DFT results

formula  symmetry  system  method  mean atomic volume [Å^3/atom]  observed
MoZrS<sub>4</sub>  Cm  -  optB86b-vdW  19.5  -
V<sub>6</sub>GeSi  Pm-3  -  PET-OMat-S (machine-learned potential)  13.3  -
Ba4BiAsO8  Cmmm  +0.75% uniaxial strain along [100]  PBEsol  16.5  -
otavite (CdCO<sub>3</sub>)  R-3c  pressurized to 4.5 GPa  PET-OMAD-S (machine-learned potential)  10.9  CdCO3 (R-3c) at ambient pressure: volume = 11.39 Å³/atom (diffraction)